First-principles data

Within DFT-PBEsol, MgZn4O5 in Imm2 is found to have a heat of formation of -1.73 eV atom⁻¹.
SnGe₄Si in No. 156 was studied in DFT-PBEsol, where its average DOS within approximately ±0.4 eV of the Fermi level equals 0.086 states/eV per atom.
Within DFT-r2SCAN, the (100) surface of SiGeC2 in P-4m2 (11.0 Å film, hydrogen-capped) is found to have a calculated lowest direct bandgap of 2.317 eV.
Within DFT (LDA), the (010) surface plane of Ni₂GeSi in No. 26 (film thickness 5.7 Å) is found to have an average DOS within approximately ±0.2 eV of the Fermi level of 0.665 states/eV per atom.
Within DFT-PBEsol, the (110) surface plane of B1 LiH (film thickness 14.1 Å) is found to have a CBM depth below vacuum of 1.48 eV.
WMoSe₄ in No. 187 (ε_biaxial = -1.2%, strain plane (0001)) was studied in optB86b-vdW, where its calculated largest eigenvalue gap in the neighborhood of the Fermi level equals 0.788 eV and its calculated E_LUMO − E_HOMO equals 0.788 eV. As measured, Mo0.5W0.5Se2 (monolayer, P63/mmc) has an optical gap of 1.57 eV (monolayer, 300 K, photoluminescence).
Within DFT (LDA), a neutral Sn vacancy defect in ZnSnO₃ in No. 155 (40-atom cell, μi = μi(pure element)) (remark: doubtful: it includes the strain energy of another functional's geometry) is found to have a defect formation energy of 10.00 eV.
Within DFT (LDA), FeW in No. 221 (remark: doubtful: it includes the strain energy of another functional's geometry) is found to have a ΔE_mix vs. Im3̄m W and Im3̄m Fe of 152.6 meV per atom.